Simulation summary

[PET-OMat-S (machine-learned potential)] cubic boron arsenide in F-43m, at 10 GPa: volume per atom = 13.1 A^3/atom [measured: BAs (F-43m) at ambient pressure: volume = 13.63 Å³/atom (diffraction)]
[MACE-MPA-0+D3(BJ) (machine-learned potential)] wurtzite CdS in P63mc: volume per atom = 25.3 A^3/atom [measured: volume = 25.12 Å³/atom (diffraction)]
[DFT (PBEsol)] Ta2MoB6 in R-3m: volume per atom = 8.9 A^3/atom
[DFT (PBEsol)] zinc-blende GaP in F-43m, at 0.5 GPa: volume per atom = 20.0 A^3/atom [measured: GaP (F-43m) at ambient pressure: volume = 20.24 Å³/atom (diffraction)]
[r2SCAN meta-GGA] hexagonal diamond silicon in P63/mmc, +3% biaxial strain in the (0001) plane: volume per atom = 21.2 A^3/atom [measured: unstrained Si (Fd-3m): volume = 20.02 Å³/atom (298 K, diffraction)]
[DFT (PBEsol)] γ-CuTi-type AgZr, at 3 GPa: volume per atom = 18.9 A^3/atom [measured: AgZr (P4/nmm) at ambient pressure: volume = 19.85 Å³/atom (diffraction)]
[PBE+D3] lithium fluoride: volume per atom = 8.1 A^3/atom [measured: volume = 8.17 Å³/atom (diffraction)]
[DFT (PBEsol)] tetragonal AlGa2N3 in I-4m2: volume per atom = 11.1 A^3/atom
[SevenNet-l3i5+D3(BJ) (machine-learned potential)] rhombohedral lithium metaarsenate in R-3c: volume per atom = 10.8 A^3/atom [measured: LiAsO3 (R-3): volume = 9.48 Å³/atom (diffraction)]
[DFT-LDA] rhombohedral ordered In0.5Ga0.5N in R3m: volume per atom = 13.2 A^3/atom
[DFT (PBEsol)] tetragonal Be2BaN2 in I4/mcm: volume per atom = 13.2 A^3/atom
[PET-OMat-S (machine-learned potential)] alpha-lithium aluminate in R-3m, -3% uniaxial strain along [0001]: volume per atom = 8.0 A^3/atom [measured: unstrained LiAlO2 (P41212): volume = 10.43 Å³/atom (345 K, diffraction)]
[Tersoff (force field)] ZnO in F-43m, +2% uniaxial strain along [001]: volume per atom = 11.9 A^3/atom [measured: unstrained ZnO (P63mc): volume = 11.90 Å³/atom (293 K, diffraction)]
[AM05] orthorhombic Mo2WNb in Cmmm: volume per atom = 15.9 A^3/atom
[DFT (PBEsol)] wurtzite zinc sulfide, at 8 GPa: volume per atom = 17.7 A^3/atom [measured: ZnS (P63mc) at ambient pressure: volume = 19.81 Å³/atom (diffraction)]
[DFT (PBE)] trigonal ordered Hg0.5Zn0.5S in P3m1: volume per atom = 23.4 A^3/atom
[PET-OMAD-S (machine-learned potential)] trigonal ordered Ge0.25Si0.75 in P3m1, -1% uniaxial strain along [0001]: volume per atom = 20.5 A^3/atom
[vdW-DF-cx] PbSb2O6 in P-31m, at 6 GPa: volume per atom = 14.2 A^3/atom [measured: PbSb2O6 (P-31m) at ambient pressure: volume = 14.54 Å³/atom (diffraction)]
[DFT (PBE)] Mo in Im-3m, at 7.5 GPa: volume per atom = 15.4 A^3/atom [measured: Mo (Im-3m) at ambient pressure: volume = 15.59 Å³/atom (diffraction)]
[DFT (PBEsol)] loellingite iron diarsenide: volume per atom = 14.7 A^3/atom [measured: volume = 15.24 Å³/atom (diffraction)]
[DFT (PBEsol)] YCo3B2 in P6/mmm: volume per atom = 10.5 A^3/atom [measured: volume = 11.18 Å³/atom (diffraction)]
[DFT (PBEsol)] TaWGe4 in P4/mmm: volume per atom = 15.4 A^3/atom
[revPBE] L12 InPt3 in Pm-3m: volume per atom = 16.8 A^3/atom [measured: volume = 15.86 Å³/atom (diffraction)]
[PET-OMAD-S (machine-learned potential)] cubic ordered ScSe0.75S0.25 in Pm-3m: volume per atom = 19.0 A^3/atom